When Al<sub>2</sub>AuCo (Fm-3m) (on the lattice of CoCuAl2) is calculated with GGA-PBEsol, the DOS within ~0.2 eV of E<sub>F</sub> is 0.521 states/eV per atom, the average electron speed at the Fermi level is 5.672 10⁵ m/s, the maximum local spin moment is 0.000 μB, the free-carrier plasma energy averaged over all directions is 6.584 eV and the ⟨ρλ⟩ (orientational average) is 7.430 10⁻¹⁶ Ω m².
When ZnSr<sub>2</sub>N<sub>2</sub> (I4/mmm) is calculated with WC, the V/N is 18.6 Å³ per atom. Experimentally, it has a volume of 19.24 Å³/atom (diffraction).